D019 Fe3Ge (P63/mmc): calculated and measured properties

### Volume
| source | value | notes |
|---|---|---|
| lab | 12.21 Å³/atom | diffraction |
| DFT-PBE | 12.04 Å³/atom | calculated |
| MACE-MPA-0 (machine-learned potential) | 12.08 Å³/atom | calculated |
| hybrid DFT (HSE06) | 13.15 Å³/atom | calculated |
| SevenNet-0 (machine-learned potential) | 12.02 Å³/atom | calculated |
| PET-OMat-S (machine-learned potential) | 11.95 Å³/atom | calculated |
| DFT (r2SCAN) | 12.26 Å³/atom | calculated |
| MS2 | 11.7 Å³/atom | calculated |
| CHGNet 0.3.0 (machine-learned potential) | 11.94 Å³/atom | calculated |
| BEEF-vdW | 12.16 Å³/atom | calculated |
| DFT (LDA) | 10.8 Å³/atom | calculated |
| DFT-PBEsol | 11.48 Å³/atom | calculated |

### Net moment
| source | value | notes |
|---|---|---|
| lab | 1.65 μB | saturation moment per atom, Ni3Sn type (D019), extrapolated to 0 K |
| lab | 1.43 μB | saturation moment per atom, Ni3Sn type |
| DFT (LDA) | 1.425 μB/atom | calculated |
| PBEsol+SOC | 1.62 μB/atom | calculated |
| BEEF-vdW | 1.643 μB/atom | calculated |
| DFT-PBEsol | 1.549 μB/atom | calculated |
| WC | 1.54 μB/atom | calculated |
| r²SCAN+SOC | 1.822 μB/atom | calculated |
| DFT (r2SCAN) | 1.91 μB/atom | calculated |
| r²SCAN-L | 1.637 μB/atom | calculated |
| hybrid DFT (HSE06) | 2.015 μB/atom | calculated |
| MS2 | 1.639 μB/atom | calculated |
| optPBE-vdW | 1.543 μB/atom | calculated |
| DFT-PBE | 1.603 μB/atom | calculated |
| revTPSS | 1.618 μB/atom | calculated |
| TASK | 2.014 μB/atom | calculated |

### Lattice constant c
| source | value | notes |
|---|---|---|
| lab | 4.226 Å | - |
| DFT-PBE | 4.228 Å | calculated |
| DFT (r2SCAN) | 4.23 Å | calculated |
| DFT-PBEsol | 4.145 Å | calculated |

### Lattice constant a
| source | value | notes |
|---|---|---|
| lab | 5.175 Å | - |
| lab | 5.174 Å | DO19 (Ni3Sn type), powder, X-ray diffraction |
| lab | 5.19 Å | hexagonal D0_19 (ε) |
| lab | 5.169 Å | diffraction |
| DFT (r2SCAN) | 5.17 Å | calculated |
| DFT-PBEsol | 5.058 Å | calculated |
| DFT-PBE | 5.147 Å | calculated |